Compound; Symmetry; Case; Functional; Result; observed
cubic TaMoTc₂; Fm3̄m; -; r2SCAN; resistivity at 300 K of a square wire 8 nm wide in r2SCAN 37.9 μΩ cm; -
Na2Te3; Immm; -; HSE06; theoretical band gap 0.48 eV; -
hexagonal KLiO; P6₃/mmc; -; r2SCAN; energy of formation -1.49 eV per atom; -
orthorhombic CsK₂AuO₂; Pnnm; temperature: 300; Boltzmann equation in PET-MAD, on a structure that the potential relaxed and DFT didn't; "mean lattice thermal conductivity at 300 K by the Boltzmann equation in a learned potential 0.79 W/(m K); lattice thermal conductivity in its best direction at 300 K by the Boltzmann equation in a learned potential 0.88 W/(m K); lattice thermal conductivity in its worst direction at 300 K by the Boltzmann equation in a learned potential 0.73 W/(m K); ratio of the best direction's lattice thermal conductivity to the worst's at 300 K by the Boltzmann equation in a learned potential 1.20; mean lattice thermal conductivity with one isotope of each element at 300 K by the Boltzmann equation in a learned potential 0.79 W/(m K); mean width of the phonons, as a share of their frequency, at 300 K by the Boltzmann equation in a learned potential 5.8 %"; -
hexagonal Zr₃Ru₃SiP₂; P6̄2m; -; r2SCAN; volume 15.4 Å³ per atom; -
hexagonal LiIr; P6̄m2; -; PBEsol; "phonon-limited resistivity at 300 K along the best direction, with spin-orbit coupling 10.28 μΩ cm; ratio of the highest to the lowest resistivity by direction, with spin-orbit coupling 95.61; phonon-limited resistivity at 77 K by Ziman's formula, with spin-orbit coupling 2.59 μΩ cm; rise of the phonon-limited resistivity with temperature at 300 K, with spin-orbit coupling 0.358 % per K; Drude lifetime of the electrons at 300 K, with spin-orbit coupling 10.4 fs; plasma energy in PBEsol, with spin-orbit coupling 5.53 eV"; -
orthorhombic CsCu₂S₂; Imm2; -; r2SCAN+rVV10; "width of the clear window above the lowest plasmon 0.16 eV; width of the hyperbolic range of photon energy 0.71 eV; chroma C* 6; lightness L* 48; redness a* -4; yellowness b* 4"; -
tetragonal LiBeGe; P4/nmm; element: Ge; r2SCAN, harmonic; "lowest optical phonon at Γ (negative if imaginary) by r2SCAN 131 cm⁻¹; highest phonon at Γ without the LO shift by r2SCAN 434 cm⁻¹; lowest phonon among the waves that double the cell (negative if imaginary) by r2SCAN 65 cm⁻¹; most imaginary phonon (negative, or 0 if there is none) by r2SCAN 0 cm⁻¹; top of the phonon spectrum by r2SCAN 458 cm⁻¹; mean phonon frequency by r2SCAN 270 cm⁻¹"; -
cubic LuPt; Pm3̄m; -; r2SCAN; "density 15.57 g/cm³; energy above competing phases 46 meV/atom; cohesive energy 6.34 eV/atom; states at Fermi level 0.48 per eV per atom"; -
monoclinic PdBi; Cm; -; r2SCAN; "density 12.21 g/cm³; energy above competing phases 42 meV/atom; cohesive energy 3.45 eV/atom; states at Fermi level 0.42 per eV per atom"; PdBi (sobolevskite, P63/mmc): density = 11.88 g/cm³ (X-ray density)
tetragonal Mg₆SbPN₂; P4/mmm; carriers: both; a calculation of masses (PBEsol's bands fitted to HSE06's, with spin-orbit coupling); "least vertical distance from the electrons' band to the next, near its edge, in HSE06 0.00 eV; mean hole mass in HSE06 0.27 mₑ; hole mass in HSE06, in the lightest direction 0.12 mₑ; hole mass in HSE06, in the heaviest direction 0.68 mₑ; density-of-states mass of the holes in HSE06 0.34 mₑ; assured density-of-states mass of the holes in HSE06 0.34 mₑ"; -
monoclinic Hg₂ZnF₄; C2/c; -; r2SCAN+rVV10; net moment 0.00 μB per atom; -
tetragonal Cs₂PdBr₆; I4/mmm; -; r2SCAN+rVV10; "density 4.86 g/cm³; cohesive energy 2.78 eV/atom"; -
orthorhombic Te₂SeO₇; Pmn2₁; -; r2SCAN, static, by perturbation theory; "powder-averaged static d 2.29 pm/V; largest static d for like polarisations 3.80 pm/V"; -
tetragonal ThCoIn₅; P4/mmm; -; PBEsol; resistivity at 300 K of a square wire 8 nm wide 25.5 μΩ cm; -
Hg2BO3; C2; -; r2SCAN+rVV10; energy of formation -1.21 eV per atom; -
triclinic Na₂H₄Te₂O₇; P1̄; -; r2SCAN; "density 3.56 g/cm³; energy above competing phases -10 meV/atom; cohesive energy 3.69 eV/atom"; -
Li2PdPt; I4/mmm; -; r2SCAN+rVV10; "highest plasma frequency of any direction 7.98 eV; difference between the highest and the lowest plasma frequency 4.92 eV"; -
Re2TcB; Cmcm; -; r2SCAN; theoretical band gap 0.00 eV; -
CaO; P63/mmc; temperature: 300, bands: hse06, doping: 19; Boltzmann transport at a constant relaxation time (r2SCAN's bands fitted to HSE06's, with spin-orbit coupling); "Seebeck coefficient with 10¹⁹ holes per cm³ at 300 K from the bands alone 311 μV/K; conductivity mass with 10¹⁹ holes per cm³ at 300 K 1.35 mₑ; complexity factor with 10¹⁹ holes per cm³ at 300 K 0.70; peak power factor with holes at 300 K for 10 fs 3.4 μW/(cm K²); peak power factor with holes at 300 K for 10 fs along the best axis 9.4 μW/(cm K²); ratio of the best axis's peak power factor with holes at 300 K to the worst axis's at that doping 45.7"; -
NiAs-type PtBi; P63/mmc; -; phonons alone in PBEsol, at 300 K; mean free path of electrons at 300 K 9.3 nm; -
trigonal BaZnAsH; P3m1; -; HSE06; theoretical least direct gap 2.04 eV; -
triclinic V₄MoO₁₃; P1; -; HSE06; theoretical band gap 2.89 eV; -
layered hexagonal AlN; -; -; r2SCAN+rVV10; volume 9.7 Å³ per atom; AlN (P63mc): volume = 10.43 Å³/atom (diffraction)
ZrSe2Cl2; C2/m; -; G0W0@r2SCAN (with r2SCAN's spin-orbit coupling added); "theoretical least direct gap by G0W0 with spin-orbit coupling 2.24 eV; theoretical excess of the least direct gap over the band gap by G0W0 with spin-orbit coupling 0.07 eV"; -
tetragonal NaMgP; P4/nmm; -; HSE06; theoretical least direct gap 2.43 eV; -
hexagonal AlRhO₃; P6₃/mmc; -; r2SCAN; "electronic permittivity 5.81; lowest optical vibration at Γ 98 cm⁻¹; highest vibration at Γ, with the longitudinal shift 774 cm⁻¹; mean frequency of the polar vibrations 504 cm⁻¹"; -
GaGe2As; R3m; -; HSE06; theoretical least direct gap 1.11 eV; -
monoclinic Li₄(CN₂)F₂; C2/m; -; an optimally tuned hybrid (PBE-based); "theoretical excess of the least direct gap over the band gap, by the optimally tuned hybrid 0.20 eV; tuned share of exact exchange at short range 39.7 %; spread of the Wannier function that it's tuned on 2.65 Å²"; -
hexagonal NaLaAu₂Sb₂; P6̄m2; -; r2SCAN+rVV10; energy of formation -0.74 eV per atom; -
trigonal Ag₅Pb₂O₆; P3̄1m; -; r2SCAN; volume 15.2 Å³ per atom; volume = 15.03 Å³/atom (diffraction)
β-NaBH₄; P4₂/nmc; -; r2SCAN; net moment 0.00 μB per atom; -